Computed values

- WFr2OCl5 (space group I4mm), biaxial ε∥ = +3%, (001) plane: r2SCAN lattice constant a 7.466 Å, cell parameter along the c axis 10.49 Å, density 4.678 g/cm^3, mean distance to the closest neighbouring atom 2.557 Å, (001) out-of-plane strain -2.713 %
- HfTiInN (space group P-3m1): r2SCAN lattice constant a 3.163 Å, cell parameter along the c axis 14.39 Å, density 9.462 g/cm^3, mean distance to the closest neighbouring atom 2.374 Å
- La3ZnIn2 (space group P4/mmm): PBEsol lattice constant a 3.754 Å, cell parameter along the c axis 11.90 Å, density 7.045 g/cm^3, mean distance to the closest neighbouring atom 3.282 Å
- Ta5Pd2 (space group I4/mmm): r2SCAN lattice constant a 3.285 Å, cell parameter along the c axis 22.15 Å, density 15.53 g/cm^3, mean distance to the closest neighbouring atom 2.769 Å
- CsCl-type AlNi: r2SCAN lattice constant a 2.861 Å, density 6.072 g/cm^3, mean distance to the closest neighbouring atom 2.478 Å, avg. distance from Ni to its 8 NNs 2.478 Å [experiment: a = 2.887 Å (B2 (CsCl type), stoichiometric), density = 5.9 g/cm³ (B2)]
- NiIr5 (space group P4/mmm): r2SCAN lattice constant a 2.709 Å, cell parameter along the c axis 11.12 Å, density 20.74 g/cm^3, mean distance to the closest neighbouring atom 2.641 Å, avg. distance from Ni to its 12 NNs 2.623 Å
- wurtzite-stannite CdCu2SiS4, uniaxial strain ε = -1.5% along [010]: r2SCAN lattice constant a 7.661 Å, unit cell dimension b 6.343 Å, cell parameter along the c axis 6.255 Å, density 4.325 g/cm^3, mean distance to the closest neighbouring atom 2.227 Å, shortest center-to-vertex distance in the Cu coordination polyhedron 2.288 Å [experiment: CdCu2SiS4 (Pmn21): a = 7.6, b = 6.48, c = 6.25 Å (diffraction, on the paper's own axes); unstrained CdCu2SiS4 (wurtz-stannite, Pmn21): density = 4.258 g/cm³ (300 K, X-ray)]
- CoSn2 (space group I4/mcm), +3% uniaxial strain along [110]: r2SCAN lattice constant a 6.387 Å, cell parameter along the c axis 5.391 Å, density 8.956 g/cm^3, mean distance to the closest neighbouring atom 2.722 Å, shortest center-to-vertex distance in the Co coordination polyhedron 2.695 Å, longest Co–neighbour distance in the first coordination sphere 2.764 Å [experiment: unstrained CoSn2 (C16, I4/mcm): a = 6.363, c = 5.456 Å]
- Sn5S2Se2Te (space group R3m): r2SCAN lattice constant a 4.230 Å, cell parameter along the c axis 53.62 Å, density 5.655 g/cm^3, mean distance to the closest neighbouring atom 2.869 Å, shortest center-to-vertex distance in the Sn coordination polyhedron 2.790 Å, longest Sn–neighbour distance in the first coordination sphere 3.322 Å
- Zr2N2S (space group P-3m1), -2.4% uniaxial strain along [0001]: r2SCAN lattice constant a 3.641 Å, cell parameter along the c axis 6.284 Å, density 5.583 g/cm^3, mean distance to the closest neighbouring atom 2.275 Å, shortest center-to-vertex distance in the Zr coordination polyhedron 2.143 Å, longest Zr–neighbour distance in the first coordination sphere 2.146 Å [experiment: unstrained Zr2N2S (P-3m1): a = 3.605, c = 6.421 Å (powder, diffraction)]
- Zn3PbTeSe3 (space group Pm): HSE06 lattice constant a 6.201 Å, unit cell dimension b 4.224 Å, cell parameter along the c axis 8.442 Å, density 5.811 g/cm^3, mean distance to the closest neighbouring atom 2.544 Å, conventional unit cell angle β 97.00 degrees
- Al3Ti4 (space group P6/mmm): r2SCAN lattice constant a 5.148 Å, cell parameter along the c axis 4.932 Å, density 3.997 g/cm^3, mean distance to the closest neighbouring atom 2.574 Å
- orthorhombic VInO4, uniaxial strain ε = -0.8% along [100]: r2SCAN lattice constant a 5.699 Å, unit cell dimension b 8.558 Å, cell parameter along the c axis 6.665 Å, density 4.695 g/cm^3, mean distance to the closest neighbouring atom 1.775 Å, shortest center-to-vertex distance in the V coordination polyhedron 1.659 Å [experiment: VInO4 (Cmcm): a = 5.733, b = 8.501, c = 6.559 Å (powder XRD, on the paper's own axes); unstrained VInO4 (phase not stated): density = 4.61 g/cm³ (crystalline phase)]
- ordered Cd0.5Zn0.5SnAs2 (space group I-4), pressure: 1.5 GPa: r2SCAN lattice constant a 5.945 Å, cell parameter along the c axis 11.84 Å, density 5.675 g/cm^3, mean distance to the closest neighbouring atom 2.515 Å, shortest center-to-vertex distance in the Sn coordination polyhedron 2.601 Å, longest Sn–neighbour distance in the first coordination sphere 2.615 Å
- ordered In0.5Ga0.5BSb2 (space group Amm2): r2SCAN lattice constant a 4.045 Å, unit cell dimension b 8.105 Å, cell parameter along the c axis 12.00 Å, density 5.853 g/cm^3, mean distance to the closest neighbouring atom 2.444 Å
- GeSi2 (space group P-3m1), biaxial ε∥ = +1.5%, (0001) plane: r2SCAN lattice constant a 3.954 Å, cell parameter along the c axis 9.483 Å, density 3.331 g/cm^3, mean distance to the closest neighbouring atom 2.384 Å, shortest center-to-vertex distance in the Ge coordination polyhedron 2.409 Å, longest Ge–neighbour distance in the first coordination sphere 2.416 Å
- Ag5Sr (space group P6/mmm), biaxial ε∥ = -1.5%, (11-20) plane: r2SCAN lattice constant a 5.652 Å, cell parameter along the c axis 4.558 Å, density 8.121 g/cm^3, mean distance to the closest neighbouring atom 2.876 Å, shortest center-to-vertex distance in the Ag coordination polyhedron 2.792 Å, longest Ag–neighbour distance in the first coordination sphere 2.898 Å [experiment: unstrained Ag5Sr (P6/mmm): a = 5.675, c = 4.619 Å (diffraction); unstrained Ag5Sr (hexagonal, P6/mmm): density = 8.16 g/cm³]
- BiLuO4 (space group P2/c): PBEsol lattice constant a 5.175 Å, unit cell dimension b 5.390 Å, cell parameter along the c axis 5.386 Å, density 9.907 g/cm^3, mean distance to the closest neighbouring atom 2.096 Å, conventional unit cell angle β 91.63 degrees
- Sn2Ge3SeTe4 (space group R3m): rVV10 lattice constant a 4.333 Å, cell parameter along the c axis 55.71 Å, density 5.746 g/cm^3, mean distance to the closest neighbouring atom 2.933 Å
- vacancy-ordered double perovskite Cs2TeI6: r2SCAN lattice constant a 11.90 Å, density 4.556 g/cm^3, mean distance to the closest neighbouring atom 3.235 Å, mean nearest-neighbour distance of I 2.957 Å [experiment: a = 11.72 Å (cubic), density = 4.7 g/cm³ (cubic)]
- ordered In0.6Ga0.4As0.2Sb0.8 (space group R3m), uniaxial strain ε = -0.75% along [0001]: r2SCAN lattice constant a 4.463 Å, cell parameter along the c axis 54.22 Å, density 5.570 g/cm^3, mean distance to the closest neighbouring atom 2.664 Å, shortest center-to-vertex distance in the In coordination polyhedron 2.700 Å, longest In–neighbour distance in the first coordination sphere 2.835 Å
- BaY2O2 (space group I4/mmm): r2SCAN lattice constant a 3.979 Å, cell parameter along the c axis 18.41 Å, density 3.955 g/cm^3, mean distance to the closest neighbouring atom 2.586 Å
- Ga4HgSb4Te (space group R3m), uniaxial strain ε = +1% along [11-20]: r2SCAN lattice constant a 4.380 Å, cell parameter along the c axis 54.14 Å, density 6.021 g/cm^3, mean distance to the closest neighbouring atom 2.664 Å, shortest center-to-vertex distance in the Ga coordination polyhedron 2.634 Å, longest Ga–neighbour distance in the first coordination sphere 2.682 Å
- Hf2Sn3S4Se6 (space group P3m1): r2SCAN+D3(BJ) lattice constant a 3.737 Å, cell parameter along the c axis 30.56 Å, density 5.910 g/cm^3, mean distance to the closest neighbouring atom 2.633 Å
- Li4ZnN2 (space group R-3m): r2SCAN lattice constant a 3.607 Å, cell parameter along the c axis 19.04 Å, density 2.813 g/cm^3, mean distance to the closest neighbouring atom 1.956 Å
- Zn2STe (space group P3m1), +2.4% biaxial strain in the (11-20) plane: HSE06 lattice constant a 4.153 Å, cell parameter along the c axis 20.59 Å, density 4.803 g/cm^3, mean distance to the closest neighbouring atom 2.466 Å, shortest center-to-vertex distance in the S coordination polyhedron 2.369 Å, longest S–neighbour distance in the first coordination sphere 2.517 Å
- GaAlB2P4 (space group Cm): r2SCAN lattice constant a 11.61 Å, unit cell dimension b 3.498 Å, cell parameter along the c axis 6.250 Å, density 3.210 g/cm^3, mean distance to the closest neighbouring atom 2.078 Å, conventional unit cell angle β 99.03 degrees
- C54 TiSi2 (space group Fddd): PBEsol lattice constant a 4.762 Å, unit cell dimension b 8.182 Å, cell parameter along the c axis 8.496 Å, density 4.175 g/cm^3, mean distance to the closest neighbouring atom 2.523 Å [experiment: a = 4.8, b = 8.268, c = 8.552 Å (diffraction, on the paper's own axes), density = 4.02 g/cm³ (orthorhombic, 293 K)]
- YLi2O6I (space group R-3), pressure: 12 GPa: r2SCAN lattice constant a 4.982 Å, cell parameter along the c axis 14.78 Å, density 5.107 g/cm^3, mean distance to the closest neighbouring atom 1.892 Å, shortest center-to-vertex distance in the Li coordination polyhedron 1.870 Å, longest Li–neighbour distance in the first coordination sphere 1.870 Å
- Ba2FeTaO6 (space group Fm-3m): r2SCAN (remark: not the ground state) lattice constant a 8.116 Å, density 7.546 g/cm^3, mean distance to the closest neighbouring atom 2.179 Å
- RuAsP (space group Pmn21), +1% biaxial strain in the (001) plane: r2SCAN lattice constant a 2.977 Å, unit cell dimension b 5.336 Å, cell parameter along the c axis 6.027 Å, density 7.181 g/cm^3, mean distance to the closest neighbouring atom 2.359 Å, shortest center-to-vertex distance in the Ru coordination polyhedron 2.348 Å [experiment: unstrained RuAsP (loellingite, Pnnm): density = 7.41 g/cm³ (298 K)]
- Al2B (space group P-3m1): r2SCAN lattice constant a 2.943 Å, cell parameter along the c axis 10.04 Å, density 2.855 g/cm^3, mean distance to the closest neighbouring atom 2.285 Å